{"formula": "Ba3La4O9", "sg": "R-3m", "xc": "r2SCAN", "net magnetic moment [μB/atom]": 0.00}
{"formula": "PrCoAs2", "sg": "P21/m", "xc": "r2SCAN", "volume [Å³/atom]": 19.7}
{"formula": "beryllium-doped BP with a dopant concentration of 10^18.45 cm⁻³, grown at 1100 °C and anion share 1", "xc": "Our DFT code (r2SCAN)", "log10 of the holes per cm³": 18.22, "log10 of the compensating charge per cm³": 14.16, "supersaturation [eV]": 0.0765}
{"formula": "Sc2Hf2HO", "sg": "P-4m2", "xc": "PBE", "net magnetic moment [μB/atom]": 0.00}
{"formula": "Ba5P3Cl", "sg": "P6_3/mcm", "xc": "r2SCAN+rVV10", "volume [Å³/atom]": 32.1}
{"formula": "Pt–Ir–Pt(111) under −1% strain", "xc": "Our DFT code (PBE)", "lowest exchange energy with the second layer [eV]": 0.29, "overpotential of oxygen reduction [V]": 0.755, "overpotential of hydrogen evolution [V]": 0.25, "dissolution potential [V]": 1.36}
{"formula": "As solute in (001)-oriented Si in contact with H at Δμ = −0.21 eV", "xc": "VASP (PBE)", "surface energy [J/m²]": 0.463, "clearing potential [eV]": -0.947, "distance to a phase boundary [eV]": 0.086, "segregation energy [eV]": -0.875}
{"formula": "Mg2PdAg", "sg": "P4/mmm", "xc": "r2SCAN+rVV10", "density [g/cm³]": 6.55, "energy above competing phases [meV/atom]": 1, "cohesive energy [eV/atom]": 3.26, "states at Fermi level [per eV per atom]": 0.32}
{"formula": "PrFeSi3", "sg": "I4mm", "xc": "r2SCAN", "formation energy [eV/atom]": -0.45}
{"formula": "Tc4NiC2", "sg": "C2/m", "xc": "r2SCAN", "remark": "the magnetic order is undecided", "net magnetic moment [μB/atom]": 0.00}
{"formula": "Si–CH2–Si dimer capped with HO on the left and F on the right and strained by +1.5%", "xc": "Quantum ESPRESSO (PBE, equivalent core)", "O 1s shift [eV]": -0.49, "Si 2p shift of the right atom [eV]": 1.38}
{"formula": "beta-Ga2O3", "xc": "r2SCAN", "shear modulus [GPa]": 80, "Young's modulus [GPa]": 208, "measured": "shear modulus = 79.9 GPa (single crystal, resonant ultrasound spectroscopy), Young's modulus = 209.3 GPa (single crystal, resonant ultrasound spectroscopy)"}
{"formula": "LiSbO3", "sg": "Pnna", "xc": "r2SCAN", "formation energy [eV/atom]": -1.85}
{"formula": "Nb2Sn5", "sg": "P-1", "xc": "r2SCAN+rVV10", "volume [Å³/atom]": 22.9}
{"formula": "CsPbTeF7", "sg": "Pmn2_1", "xc": "r2SCAN", "electronic permittivity by r2SCAN": 2.53}
{"formula": "VNi2Pd4Pt3", "sg": "Pm", "xc": "r2SCAN", "net magnetic moment [μB/atom]": 0.15}
{"formula": "KCu2Se2", "sg": "I4/mmm", "case": "no spin", "xc": "PBE", "formation energy [eV/atom]": -0.53}
{"formula": "LuAgGe", "sg": "P-62m", "case": "(11-21) facet", "xc": "RPBE", "barrier to splitting gaseous NH3 in RPBE [eV]": 0.14, "barrier to splitting adsorbed NH3 in RPBE [eV]": 1.12, "transition-state energy for splitting NH3 in RPBE [eV]": 0.14, "adsorption energy of whole NH3 in RPBE [eV]": -0.98, "energy of NH3's fragments side by side in RPBE [eV]": -1.62}
{"formula": "CdSb2O6", "sg": "P-31m", "xc": "r2SCAN", "formation energy [eV/atom]": -1.54}
{"formula": "Rb3Sr2Pd6Ge6", "sg": "I4/mmm", "case": "(001) surface", "xc": "r2SCAN+rVV10", "surface energy [J/m2]": 0.12}
{"formula": "Li2SrSnS4", "sg": "I-42m", "xc": "r2SCAN+rVV10", "formation energy [eV/atom]": -1.44}
{"formula": "cation-first GaP/Si3Ge heterojunction with Ga–Si pairs at +2.2% substrate strain", "xc": "Our DFT code (r2SCAN)", "remark": "positive if it keeps its carrier in the second material", "valence band offset [eV]": 1.09, "conduction band offset [eV]": -0.143}
{"formula": "BaGeSi3O9", "sg": "P-6c2", "xc": "PBEsol", "density [g/cm³]": 4.03}
{"formula": "Cs2NbVO6", "sg": "P21/m", "xc": "r2SCAN+rVV10", "volume [Å³/atom]": 19.4}
{"formula": "LuZrSb", "sg": "I4/mmm", "case": "(001) facet", "xc": "r2SCAN+rVV10", "surface energy [J/m2]": 1.09}
{"formula": "Y2OsBI", "sg": "P-6m2", "xc": "PBE", "volume [Å³/atom]": 22.5}
{"formula": "NiO/NiO/NiO/Ag(100) under 2% tensile strain", "xc": "Our DFT code (r2SCAN)", "work function [eV]": 3.82, "ordering energy [meV]": 117, "film's stress [N/m]": 10.1, "work of separation [J/m²]": 0.982}
{"formula": "NiSi2 on Si, type A, 1/3 B in plane 0, doped to 2.5 × 10²⁰ cm⁻³", "xc": "Our DFT code (PBE)", "electron barrier [eV]": 0.469, "work of separation [J/m²]": 2.38, "Fermi level's depth in the slab's own bands [eV]": 0.00, "log10 of the p-type contact resistivity [Ω cm²]": -8.99}
{"formula": "niobium-doped MoS2 with a dopant concentration of 10^20 cm⁻³, grown at 900 °C and anion share 0.75", "xc": "VASP (PBEsol)", "log10 of the holes per cm³": 20.00, "log10 of the solubility per cm³": 20.81, "supersaturation [eV]": -0.484}
{"formula": "Mn4Cu3As4", "sg": "P-42m", "xc": "r2SCAN", "density [g/cm³]": 6.79, "energy above competing phases [meV/atom]": 25, "cohesive energy [eV/atom]": 3.58, "states at Fermi level [per eV per atom]": 0.16}
{"formula": "Cs2Ag2SnS4", "sg": "Pccm", "xc": "r2SCAN", "formation energy [eV/atom]": -0.78}
{"formula": "Pt6Pb4P", "sg": "P-6m2", "xc": "r2SCAN", "net magnetic moment [μB/atom]": 0.00}